Calculated properties

Compound & Symmetry & System & Theory & Remark & Result & expt. \\
\hline
Zr2CuGeSi3 & Cmcm & - & r²SCAN & - & shear elastic modulus 95 GPa; Young's modulus of elasticity 229 GPa & - \\
hexagonal LaPd$_{2}$Pt$_{3}$ & P6/mmm, hexagonal & point defect H$_\text{i}$ & r²SCAN & - & interstitial hydrogen binding energy -0.31 eV; change in cell volume induced by one extra hydrogen atom 3.6 Å3; net spin moment change of the simulation cell after inserting one hydrogen atom 0.00 μ_B & - \\
trigonal ordered ZnTe$_{0.8}$Se$_{0.2}$ & P3m1, trigonal & point defect P$_\text{Te}$ & r2SCAN+rVV10, against HSE06's band edges & - & donor ionization energy 1.38 eV; acceptor ionization energy 0.20 eV; deepest defect level measured from the nearest band edge 0.20 eV & - \\
rhombohedral YFe$_{3}$ & R-3m, rhombohedral & - & r²SCAN & - & computed electronic band gap 0.0 eV & - \\
La5SnSe4 & I4/m & - & r2SCAN+rVV10 & - & total magnetic moment per atom 0.0 Bohr magnetons per atom & - \\
orthorhombic ScTi & Pbcm, orthorhombic & spin polarisation off & r2SCAN+rVV10 & - & volume 21 Å³/atom & - \\
alumotantite (AlTaO$_{4}$) & - & - & G₀W₀@r2SCAN, before the exciton & - & computed G0W0 band gap without excitonic effects 5.50 eV & - \\
pyrochlore La2Ti2O7 & Fd-3m & - & r2SCAN+rVV10 & - & ρ 5.73 g/cc; atomisation energy per atom 7.11 eV per atom & La2Ti2O7 (monoclinic layered perovskite, P21): density = 5.78 g/cm³ (theoretical density from unit cell) \\
CaGa2Sb2O7 & R32 & - & a search for surface states (r2SCAN) & - & computed extent of unoccupied surface states into the band gap 0.00 eV; computed in-gap extent of occupied surface states above the bulk VBM 0.00 eV; computed combined extension of occupied and unoccupied surface states into the gap 0.00 eV & - \\
rhombohedral Y$_{6}$WO$_{12}$ & R-3, rhombohedral & - & HSEsol & - & total magnetic moment per atom 0.0 Bohr magnetons per atom & - \\
orthorhombic FeCo$_{2}$B & Pnma, orthorhombic & - & r²SCAN & - & energy cost of the most favourable interchange of two atoms of different species 0.19 eV & - \\
tetragonal Li$_{3}$Be$_{2}$GeBi & P-4m2, tetragonal & spin polarisation off & r²SCAN & - & ρ 4.90 g/cc; atomisation energy per atom 2.75 eV per atom; N(E$_{F}$) 0.038 per eV per atom & - \\
cubic Sc$_{2}$OsSi & Fm-3m, cubic & - & r2SCAN+rVV10 & - & volume 17 Å³/atom & - \\
tetragonal Pt$_{2}$MnAl & I4/mmm, tetragonal & (114) slab & r²SCAN & - & surface energy per unit area 1.8 J m-2 & - \\
Ta4Fe3 & P6/mmm & - & r2SCAN+rVV10 & - & highest magnetic moment on any atom 2.05 μ_B; saturation magnetisation μ_0M_s 0.53 T; spin polarization ratio at the Fermi energy (absolute value) 24 %; energy change from FM to the most stable non-FM ordering 13 meV per magnetic atom & - \\
orthorhombic V$_{2}$Cr$_{2}$C$_{3}$ & Cmcm, orthorhombic & - & r²SCAN & - & atomisation energy per atom 5.85 eV per atom; N(E$_{F}$) 0.511 per eV per atom & - \\
Ca2CdTe3 & Cc & - & r2SCAN+rVV10 & - & formation enthalpy -1.2 eV per atom & - \\
orthorhombic Sr$_{3}$In$_{3}$Al & Imm2, orthorhombic & - & r2SCAN+rVV10 & - & volume 32 Å³/atom & - \\
orthorhombic SrAg$_{2}$GeS$_{4}$ & I222, orthorhombic & - & r²SCAN & - & hydrogenic donor ionization energy E$_{D}$ 27.6 meV; donor Bohr radius 20.4 Å; static relative permittivity ε$_{r}$ screening a point charge 12.8 & - \\
monoclinic NaNiPt$_{2}$O$_{6}$ & C2/m, monoclinic & - & r²SCAN & the magnetic order is undecided & highest magnetic moment on any atom 0.90 μ_B; saturation magnetisation μ_0M_s 0.00 T; energy change from FM to the most stable non-FM ordering 0.0 meV per magnetic atom & - \\
In2AsP & P-4m2 & interstitial Cl & r2SCAN+rVV10 & sensitive to the k-mesh, may include the filling of a band & interstitial chlorine binding energy -1.43 eV & - \\
monoclinic SrNb$_{2}$O$_{6}$ & - & point defect Be$_\text{i}$ & the study of a defect in HSE06 (with r2SCAN's lattice and size correction) & - & depth of the deepest CTL from the closest band edge (HSE06 hybrid functional) 0.53 eV & - \\
orthorhombic HfMoN$_{2}$ & Pnma, orthorhombic & point defect V$_\text{N}$[0] & r²SCAN & - & change in total supercell magnetisation on introducing a vacancy 0.00 μ_B & - \\
alpha-Zn2V2O7 & C2/c & - & r2SCANh & - & computed electronic band gap 3.8 eV & - \\
rhombohedral La$_{3}$Ir$_{2}$ & R-3, rhombohedral & - & GGA-PBEsol & - & average vacancy-set energy 0.62 eV & - \\
tetragonal Ta$_{3}$Si$_{2}$ & P4/mbm, tetragonal & - & r²SCAN & - & elongation of the Wulff shape 1; degree of flatness of the equilibrium particle shape 1.05; area-weighted mean surface energy from the Wulff construction 2.22 J m-2; energy of formation for a particle 5 nanometres in size -0.335 eV per atom; particle sphericity from the Wulff construction 0.95 & - \\
Lu2Pt2O7 & Fd-3m & - & HSE & - & computed electronic band gap 3.4 eV & - \\
trigonal Hf$_{3}$Se$_{5}$ & P31m, trigonal & - & r2SCAN+D4 & the magnetic order is undecided & highest magnetic moment on any atom 0.10 μ_B; saturation magnetisation μ_0M_s 0.06 T; spin polarization ratio at the Fermi energy (absolute value) 13 % & - \\
PbSb2O6-type SrSb$_{2}$O$_{6}$ & P-31m, trigonal & - & HSE & - & computed electronic band gap 4.9 eV & band gap = 5.0 eV (powder, optical) \\
ZnBeGe2N4 & Pc & temperature: 300 & Boltzmann equation in PET-MAD, on a structure that the potential relaxed and DFT didn't & - & isotropic average of the lattice thermal conductivity κ$_{l}$ at room temperature from MLP-based BTE calculations 43.80 W m-1 K-1; largest principal value of the lattice thermal conductivity tensor at room temperature (machine learning interatomic potential, phonon BTE) 44.85 W m-1 K-1; lowest principal lattice thermal conductivity (LTC) at room temperature from a phonon BTE calculation with a machine learning potential (MLP) 42.48 W m-1 K-1; lattice thermal conductivity anisotropy ratio κ$_{max}$/κ$_{min}$ at room temperature (BTE, machine-learned potential) 1.06; direction-averaged LTC in the isotopically pure limit at room temperature (MLP-based phonon BTE) 48.81 W m-1 K-1; mean relative phonon linewidth at room temperature (BTE, machine-learning potential) 0.40 % & - \\
cubic Ti$_{3}$Ga$_{2}$N & P4$_{1}$32, cubic & point defect H$_\text{i}$ & r²SCAN & - & interstitial hydrogen binding energy 0.03 eV; change in cell volume induced by one extra hydrogen atom 2.6 Å3; net spin moment change of the simulation cell after inserting one hydrogen atom 0.00 μ_B & - \\
Ag2GeO3 & P212121 & interstitial Cl & r2SCAN, against HSE06's band edges & - & donor ionization energy 1.10 eV; acceptor ionization energy 1.03 eV; deepest defect level measured from the nearest band edge 0.28 eV & - \\